When trigonal Te in P3121 (+1% biaxial strain in the (0001) plane, other dimensions held) is calculated with PET-MAD-S 1.6 (machine-learned potential), the E(ε) − E(0) is 0.666 meV per atom and the mean in-plane normal stress in the tension-positive convention is 0.285 GPa. We ran r²SCAN on Ca3Hf3Cd2C2 in P-4m2 (-1.5% (001) biaxial strain) and found that its lattice strain perpendicular to the (001) planes is 1.302 %. We ran GGA-PBEsol on Ge4SSe2Te in Pm (+1% (001) biaxial strain) and found that its mh* (harmonic average over directions) is 0.378 m₀. When Sn4S5Se3 in R3m (-2.25% strain along [1-100], no Poisson relaxation) is calculated with HSE06@PBE, the computed Eg (direct) is 1.238 eV. Experimentally, unstrained SnS1.25Se0.75 (alloy, P-3m1) has an optical gap of 1.71 eV (300 K, piezoreflectance). When HfSnS4 in P3m1 is calculated with r²SCAN+rVV10, the mh* (harmonic average over directions) is 0.930 m₀. We ran GGA-PBE on Sc5Ga2N7 in R-3m (on the lattice of Sc5In2N7) and found that its mean nearest-neighbour (NN) spacing is 2.279 angstrom and its average nearest-neighbor distance at the 6-coordinate Ga site is 2.251 angstrom. When wurtzite AlSb is calculated with GW (G₀W₀@PBE), the computed energy gap is 1.59 eV. When AlSb (phase not stated) is measured, the band gap is 1.6 eV (indirect, conduction minimum at X). When La3Ag3Si2Ge in P-6 (-0.5% biaxial strain in the (0001) plane) is calculated with GGA-PBEsol, the atomic volume is 21.9 Å³ per atom. When HfTi3Si8 in C222 (+2% (001) biaxial strain) is calculated with LDA, the DOS near EF (about ±0.4 eV) is 0.366 states/eV per atom. We ran PET-OMat-S (machine-learned potential) on Ti2SiGe in P21/m (-0.5% biaxial strain in the (001) plane) and found that its atomic volume is 15.5 Å³ per atom. When LuNbO4 in P-4m2 is calculated with GGA-PBEsol, the a is 3.526 angstrom, the density is 8.468 g/cm³, the mean nearest-neighbour (NN) spacing is 2.058 angstrom, the shortest Nb–X distance (X in the first shell) is 2.001 angstrom and the d_max from Nb to its first coordination shell is 2.001 angstrom. We ran GGA-PBEsol on AgSb2Au in Cmmm and found that its DOS near EF (about ±0.2 eV) is 0.390 states/eV per atom and its Fermi velocity averaged over the Fermi surface is 12.14 10⁵ m/s. When an atomically thin sheet of InSe is calculated with LDA, the computed energy gap is 1.58 eV. We ran GGA-PBEsol on GeSiO4 in Cmmm and found that its density is 5.286 g/cm³, its mean nearest-neighbour (NN) spacing is 1.809 angstrom, its a is 6.062 angstrom, its length of lattice vector b is 6.129 angstrom, its c is 2.785 angstrom and its average nearest-neighbor distance at the 6-coordinate Ge site is 1.881 angstrom. When GaAlNP in Pmm2 (+0.5% (001) biaxial strain) is calculated with GGA-PBE, the d_max from P to its first coordination shell is 2.321 angstrom and the lattice strain perpendicular to the (001) planes is -0.533 %. When SnPbHf2O6 in Amm2 is calculated with HSE06@PBE, the computed energy gap is 3.28 eV. We ran GGA-PBE on YSc6InN8 in Cmmm (+1.5% (001) biaxial strain) and found that its atomic volume is 12.4 Å³ per atom. We ran revPBE on CuCoAl2 in P4/mmm and found that its single-crystal elastic constant C13 is 124.1 GPa, its single-crystal elastic constant C33 is 169.3 GPa, its single-crystal elastic constant C44 is 118.5 GPa, its Poisson's ratio (Voigt–Reuss–Hill average) is 0.286, its speed of sound (longitudinal, polycrystalline) is 6.434 km/s and its S-wave velocity of the polycrystalline material is 3.525 km/s. We ran WC on CdSc2O4 in Fd-3m and found that its computed Eg (direct) is 2.650 eV. We ran LDA on InAlN2 in Cm ([100] axis strained uniaxially by +1.5%) and found that its d_max from In to its first coordination shell is 2.155 angstrom and its mean transverse normal strain is -0.419 %. We ran GGA-PBE on Ta4Mo2RuCo in R-3m (+2% (0001) biaxial strain) and found that its total magnetic moment per atom is 0.14 μB/atom. We ran GGA-PBEsol on KEuAg2As2 in P-3m1 and found that its formation energy is -0.56 eV per atom. When beta-GaSe is calculated with GW (G₀W₀@PBEsol), the computed Eg (direct) is 1.692 eV. In the lab, it shows a smallest direct gap of 1.97 eV (powder, diffuse reflectance). When Sc2CO5 in Imm2 is calculated with PBE+D3(BJ) (remark: doubtful), the mh* (harmonic average over directions) is 1.524 m₀. We ran optB86b-vdW on B2 YMg and found that its DOS near EF (about ±0.2 eV) is 1.243 states/eV per atom and its Fermi velocity averaged over the Fermi surface is 2.925 10⁵ m/s. When Mg14AlSb in P-6m2 is calculated with GGA-PBEsol, the DOS near EF (about ±0.4 eV) is 0.408 states/eV per atom. We ran r²SCAN on rock salt AgCl in Fm-3m (relaxed from the rocksalt structure) and found that its computed energy gap is 1.48 eV. Experiment gives AgCl (Fm-3m) a band gap of 3.2 eV (indirect). We ran LDA on Pb2TiMnO6 in P4/mmm and found that its a is 3.849 angstrom, its c is 7.624 angstrom, its density is 9.017 g/cm³, its mean nearest-neighbour (NN) spacing is 2.051 angstrom, its shortest O–X distance (X in the first shell) is 1.850 angstrom and its d_max from O to its first coordination shell is 1.962 angstrom. When Pb2ZrNbO6 in P4/mmm (pressurized to 9 GPa) is calculated with GGA-PBE, the total density of states (TDOS) at EF is 0.385 states/eV per atom. We ran PW91 on RuFeZn2 in P4/mmm (pressurized to 6 GPa) (remark: doubtful) and found that its total magnetic moment per atom is 0.79 μB/atom. When RhPd in P4/mmm is calculated with MACE-MPA-0 (machine-learned potential) (remark: without LO-TO splitting), the maximum zone-center phonon frequency (no LO-TO splitting) is 189 1/cm. We ran AM05 on Sb2TaReO8 in I-4 and found that its DOS near EF (about ±0.4 eV) is 0.335 states/eV per atom and its maximum local spin moment is 0.000 Bohr magnetons.